Calculated properties

| formula | space group | case | functional | remark | result | measured |
|---|---|---|---|---|---|---|
| VCrCo<sub>6</sub> | P-6m2 | - | PBEsol | - | formation energy per atom -0.1 eV atom⁻¹ | - |
| TiPt<sub>2</sub>S<sub>6</sub> | R-3 | P = 1.5 GPa | r2SCAN+D3(BJ) | - | m<sub>e</sub>* 1.21 m₀ | - |
| Ba<sub>2</sub>HfGeO<sub>6</sub> | P4/mmm | +2% strain applied along the [100] axis | MS2 | - | elastic strain energy 3.940 meV per atom; uniaxial stress σ (positive in tension) 4.966 GPa | - |
| VMoP<sub>2</sub> | P6<sub>3</sub>/mmc | - | PBEsol | without LO-TO splitting | highest Γ-point phonon frequency 451 cm^-1 | - |
| RbKNaSb | P6<sub>3</sub>mc | - | PBEsol | - | formation energy per atom -0.4 eV atom⁻¹ | - |
| PtNi5Si6 | Pmm2 | - | r2SCAN | without LO-TO splitting | highest Γ-point phonon frequency 428 cm^-1 | - |
| BaPtAl2 | Cmcm | - | PET-OMat-S (machine-learned potential) | - | volume per atom 25 Å³/atom | - |
| Li<sub>5</sub>AgO<sub>4</sub> | C2/m | - | TM | doubtful: it includes the strain energy of another functional's geometry | formation energy per atom -1.5 eV atom⁻¹ | - |
| Hg3HfSe2Br6 | P21/c | - | PBEsol | - | volume per atom 30 Å³/atom | - |
| WO2 | Pbcn | - | r2SCAN | - | ρ 10.88 g/cm³; mean nearest-neighbour distance 2.003 Å; a 4.905 Å; b 5.696 Å; lattice constant c 4.718 Å; average distance from the W site to its 6 nearest neighbors 2.028 Å | WO2 (δ, P21/c): density = 10.82 g/cm³ (theoretical (X-ray) density) |
| C38H40Cl6N6O2S2 | P-1 | at 2 GPa | HSE06+D3(BJ) | doubtful: the cell isn't fully relaxed | volume per atom 10 Å³/atom | C38H40Cl6N6O2S2 (P-1) at ambient pressure: volume = 11.05 Å³/atom (173 K, diffraction) |
| GeSi<sub>11</sub> | P31m | - | LDA | - | harmonic mean of the directional hole effective masses 0.247 m₀ | - |
| Ta<sub>2</sub>HfS<sub>2</sub>Se<sub>4</sub> | P3m1 | P = 4 GPa | r2SCAN+D3(BJ) | - | a 3.420 Å; lattice constant c 18.65 Å; ρ 8.091 g/cm³; mean nearest-neighbour distance 2.558 Å; shortest Hf nearest-neighbour distance 2.516 Å; longest Hf bond length in the first coordination shell 2.520 Å | - |
| FeCo2Pb | Fm-3m | on the lattice of FeCo2Ga | BEEF-vdW | - | largest on-site spin moment 2.708 μ_B | - |
| Mg<sub>2</sub>ZnBN<sub>3</sub> | P6<sub>3</sub>/mmc | biaxial ε<sub>∥</sub> = -1.5%, (0001) plane | PET-OMat-S (machine-learned potential) | - | elastic strain energy 4.413 meV per atom; mean in-plane stress σ<sub>∥</sub> (positive = tensile) -3.882 GPa | - |
| CoCuIn | I4mm | at 8 GPa | r2SCAN+rVV10 | - | calculated band gap 0.0 eV | - |